DFT (LDA) gives a neutral Te vacancy (next to 3 Cd and 1 Mg) in MgCdTe2 (R3m) (28-atom cell, from the pure elements) (remark: doubtful: it includes the strain energy of another functional's geometry) an energy of formation of 3.0 eV.

As measured, Sr2NiWO6 (I4/m) has a = 5.541, c = 7.926 Å (1.5 K, neutron powder diffraction). DFT-r2SCAN predicts that Sr2NiWO6 (I4/m) has an a of 5.556 angstrom and a cell length c of 7.954 angstrom.

Measurements on Si0.5Ge0.5 (alloy, amorphous) find an optical gap of 1.45 eV (film, hydrogenated a-Si,Ge:H, about 50 at.% Ge, glow discharge, Tauc plot). LAK predicts that zinc-blende Si0.5Ge0.5 (F-43m) has a calculated band gap E_g of 1.1 eV.

DFT-PBE predicts that substitutional tin on the indium site in ordered Al0.75In0.25 (R-3m) (under -1.5% of biaxial strain in the (111) plane, 25% Sn) has an a of 5.923 angstrom.

DFT-PBEsol gives I substituting for Te in HgTe (P3221) (1 in 12) (remark: doubtful: it includes the strain energy of another functional's geometry) a substitution energy of -0.6 eV.

As measured, the (111) surface of Au (Fm-3m) has a work function of 5.3 eV (single crystal, (111) face). DFT-PBE predicts that the (1 1 1) surface plane of gold (Au) (9.4 Å film) has a workfunction of 5.1 eV.

SevenNet-l3i5 (machine-learned potential) gives B6As2PSb3 (P31m) a bulk modulus B_0 of 128 GPa.

PET-MAD-S 1.6 (machine-learned potential) predicts that LiBe2PbGe (P4/nmm) has a c44 of 17.88 GPa.

GW (G0W0@PBE) predicts that KRb2Au3Sb2 (R-3m) has a calculated band gap E_g of 1.5 eV.

DFT-PBEsol predicts that a neutral calcium vacancy in EuGe2-type calcium disilicide (P-3m1) (27-atom cell) has an avg. 1NN radial relaxation around the defect (+ outward, − inward) of -0.029 angstrom and a maximum atomic displacement in the host lattice of 0.038 angstrom.

DFT-PBEsol predicts that the (10-10) surface plane of AlCu intermetallic (R-3m) (4.0 Å film) has a workfunction of 4.3 eV.

r2SCAN+D3(BJ) predicts that a freestanding sheet of silver nitrite (AgNO2) (Imm2) (1 layer) has a nearest-neighbor distance averaged over all atoms of 1.469 angstrom, a thickness t measured between outermost atomic centres of 2.136 angstrom, an a of 3.089 angstrom and a lattice parameter b of 4.870 angstrom.

DFT-r2SCAN gives SnPbSi4C5Ge (Cm) a formation energy of 0.4 eV/atom.

DFT-r2SCAN predicts that the zirconium molybdenum nitride ZrMoN2 (P-6m2) has a near-Fermi-level density of states (DOS, window half-width ≈ 0.4 eV) of 0.416 states/eV per atom.

SCAN gives the (1 1 1) surface plane of Cu3Au-type Pd3Sn (9.2 Å film) (remark: doubtful: it includes the strain energy of another functional's geometry) a surface formation energy of 1.3 J/m².

DFT-PBEsol gives the (11-20) surface plane of TaWMo intermetallic (P3m1) (11.3 Å film) a workfunction of 4.7 eV.

DFT-r2SCAN gives Cs2PtClF5 (I4mm) a directionally averaged hole effective mass (harmonic mean) of 3.660 mₑ and a highest Γ-point phonon frequency of the simulation cell of 567.7 cm^-1.

DFT-PBE predicts that the (11-20) surface plane of ordered PbS0.75Se0.25 (R-3m) (10.7 Å film) has a calculated band gap E_g of 0.2 eV.

DFT-PBEsol predicts that the (0 1 0) surface plane of magnesium zinc oxide MgZn2O3 (Imm2) (19.4 Å film) has a surface formation energy of 1.1 J/m².

DFT-r2SCAN predicts that a neutral zinc antisite on the tellurium site in ordered ZnS0.5Te0.5 (R3m) (28-atom cell, from the pure elements) has an energy of formation of 3.0 eV.

GFN1-xTB (tight binding) gives ordered Zr0.5Ti0.5S2 (P21212) an average volume per atom of 20 Å3/atom.

DFT-r2SCAN predicts that the (1 0 0) surface plane of strontium calcium titanium oxide SrCaTi2O6 (I-42m) (10.9 Å film) has an IP of 6.5 eV.

DFT-r2SCAN gives the copper chromium bromide CuCrBr4 (P2/m) a near-Fermi-level density of states (DOS, window half-width ≈ 0.4 eV) of 0.585 states/eV per atom, a spin polarisation of the electronic states near the Fermi level of 78.92 % and a maximum atom-resolved spin moment of 3.061 μ_B.

DFT-r2SCAN predicts that the (1 0 1) surface plane of ditungsten boride (W2B) (I4/mcm) (3.6 Å film) has a near-Fermi-level density of states (DOS, window half-width ≈ 0.2 eV) of 0.629 states/eV per atom.

DFT-r2SCAN gives TiNiGeSi (Pmn21) a formation energy of -0.4 eV/atom.

DFT (LDA) gives the (1 1 0) surface plane of CoNiAl2 intermetallic (P4/mmm) (4.1 Å film) a near-Fermi-level density of states (DOS, window half-width ≈ 0.2 eV) of 0.803 states/eV per atom and a maximum atom-resolved spin moment of 0.000 μ_B.

DFT-PBEsol gives the (0 0 1) surface plane of ruthenium nickel germanide RuNiGe2 (P21/m) (12.6 Å film) a near-Fermi-level density of states (DOS, window half-width ≈ 0.2 eV) of 0.403 states/eV per atom.

When Si3N4 (P63/m) is measured, the formation enthalpy is -828 kJ/mol (powder, 298.15 K, fluorine combustion calorimetry). DFT-PBEsol predicts that β-silicon nitride has a formation energy of -1.3 eV/atom.

MS2 gives a freestanding sheet of germanium monohydride (GeH) (P-3m1) (3 layers) a calculated band gap E_g of 1.6 eV.

DFT-PBE predicts that the (11-20) surface plane of ordered Mg0.5Zn0.5O (P3m1) (8.2 Å film) has a nearest-neighbor distance averaged over all atoms of 1.943 angstrom, a slab thickness between the outermost nuclei of 6.631 angstrom and a shortest interatomic distance d_min of 1.887 angstrom.

DFT-PBEsol predicts that the (1 0 0) surface plane of lithium calcium germanate (Li2CaGeO4) (I-42m) (7.7 Å film) has a conduction band minimum below the vacuum level of 3.6 eV.

DFT-PBEsol predicts that LaPt2Si2 (P4/nmm) has an average volume per atom of 18 Å3/atom.